When tetragonal CSi₃ (P4̄m2, tetragonal) is calculated with DFT-PBE, the bulk modulus is 122 GPa.
We ran DFT (LDA) on orthorhombic InCl (Cmcm, orthorhombic) and found that its bulk modulus is 28 GPa.
When Ni (Fm-3m) is calculated with DFT (LDA), the bulk modulus is 261 GPa. When it is measured, the bulk modulus is 190 GPa (polycrystal, 300 K).
We ran SevenNet-0+D3(BJ) (machine-learned potential) on hexagonal In₂SeS (P6̄m2, hexagonal) and found that its bulk modulus is 36 GPa.
We ran MACE-MPA-0+D3(BJ) (machine-learned potential) on hexagonal K₂Hg₂BiSb (P6̄m2, hexagonal) (remark: doubtful: it relaxed to a cell whose proportions differ from the given one's by over 8%) and found that its bulk modulus is 25 GPa.
We ran SevenNet-0 (machine-learned potential) on Pb2SeTe (R-3m) and found that its bulk modulus is 42 GPa.
We ran DFT-PBEsol on antiperovskite Fe₃ZnC (remark: doubtful) and found that its bulk modulus is 241 GPa.
When tetragonal YCd₄AsO₄ (P4/mmm, tetragonal) is calculated with DFT-r2SCAN, the bulk modulus is 96 GPa.
We ran GFN1-xTB (tight binding) on TaSi5C6 (P3m1) and found that its bulk modulus is 188 GPa.
When cubic Li₂AgAl (F4̄3m, cubic) is calculated with DFT-PBEsol, the bulk modulus is 56 GPa.
We ran DFT-PBEsol on hexagonal YCd₂InO₅ (P6₃/mmc, hexagonal) and found that its bulk modulus is 130 GPa.
We ran PET-OMat-S (machine-learned potential) on cubic HfGa₄ (Im3̄m, cubic) and found that its bulk modulus is 48 GPa.
We ran AM05 on cubic Au (Fm3̄m, cubic) and found that its bulk modulus is 174 GPa. Measurements on it find a bulk modulus of 167 GPa (fcc, ultrasonic).
We ran DFT-PBE on cubic CuWMoAl (F4̄3m, cubic) and found that its bulk modulus is 192 GPa.
We ran PET-OMat-S (machine-learned potential) on normal spinel Mg₂SnO₄ (Fd3̄m, cubic) and found that its bulk modulus is 143 GPa.
We ran DFT-PBEsol on cubic GeSn (Fm3̄m, cubic) and found that its bulk modulus is 66 GPa.